First-principles data

HSE06 with spin-orbit coupling predicts that Hg₇InS₆Cl₅ in P1̄, #2 (geometry optimized with r2SCAN) has a calculated E_gap of 2.52 eV. Measurements on Hg7InS6Cl5 (triclinic) find a band gap of 2.54 eV.

QSGW with the vertex predicts that rock-salt potassium fluoride (geometry optimized with r2SCAN) has a calculated E_gap of 11.92 eV. Experimentally, KF (Fm-3m) has an optical gap of 9.8 eV (lowest absorption peak).

HSE06, corrected for spin-orbit coupling gives Pb₇O₄(BO₃)Br₃ in C2/c, #15 a calculated E_gap of 2.78 eV.

r2SCANh predicts that Ca₄Al₆WO₁₆ in I4̄3m, #217 has a calculated E_gap of 5.31 eV.